Computed values

- diyttrium carbide electride (R-3m), +1.12% shear strain between [11-20] and [0001]: DFT-PBEsol density of states within about 0.2 eV of the Fermi energy 0.929 states/eV per atom, average band velocity magnitude at EF 2.277 10⁵ m/s, E_strain 0.061 meV atom⁻¹, shear stress σs 0.131 GPa
- Sn3Bi (I-42d): SevenNet-0 (machine-learned potential) E_form 0.01 eV atom⁻¹
- ordered AlP0.2As0.4Sb0.4 (I-4m2): DFT-PBEsol speed of sound (shear waves, polycrystal) 3.065 km/s, θD^el 348.4 K
- cadmium silicon arsenide (Pmn21): DFT (LDA) (remark: doubtful: it includes the strain energy of another functional's geometry) energy difference ΔE with respect to the I-42d ordered configuration 80.70 meV atom⁻¹
- K4Na2SbBi (P-6m2): WC theoretical energy band gap 0.21 eV
- titanium dioxide (P63/mmc): MACE-MPA-0 (machine-learned potential) volume 24.9 A^3/atom; vs measured: TiO2 (P42/mnm): volume 10.41 Å³/atom (diffraction)
- Pt2In (P63/mmc), +2% biaxial strain in the (0001) plane: DFT (LDA) density of states within about 0.2 eV of the Fermi energy 0.394 states/eV per atom
- 4Hb-tantalum disulfide: r2SCAN+D3(BJ) ρ 7.069 g/cc, mean distance to the closest neighbouring atom 2.465 angstrom, length of lattice vector a 3.342 angstrom, c-axis lattice parameter 23.80 angstrom, average of the 6 shortest interatomic distances from the Ta site 2.465 angstrom; vs measured: a = 3.332, c = 23.62 Å (4Hb); TaS2 (hexagonal, P63/mmc): density 6.86 g/cm³